Simulation summary

Crystal & Space group & Case & experiment & Theory & Calculated min. direct gap [eV] \\
\hline
CuBiSCl2 & Cmcm & - & optical gap = 1.25 eV (at an unstated temperature, by diffuse reflectance, on a polycrystalline sample) & PBE+D3 & 0.676 \\
La$_2$GaScO$_6$ & P4/mmm & at 10 gigapascals & - & GGA-PBE & 2.956 \\
Ga$_2$AlAs$_3$ & P3m1 & +3% biaxial strain in (0001), no Poisson relaxation & - & PBE0 & 1.523 \\
Y$_2$ScInN$_4$ & C2/m & +2.4% uniaxial strain parallel to [001] & - & r²SCAN & 1.903 \\